intermetallic CuAl<sub>5</sub> [#167] was studied in PET-OMat-S (machine-learned potential) (remark: without LO-TO splitting), where its highest zone-center phonon equals 324 cm-1.

Experiment gives ZnSe (zinc blende, F-43m) a highest zone-centre phonon of 205 cm⁻¹ (powder, 300 K, Raman scattering). zinc(II) selenide (ZnSe) [#180] was studied in PBEsol (remark: without LO-TO splitting), where its highest zone-center phonon equals 239 cm-1.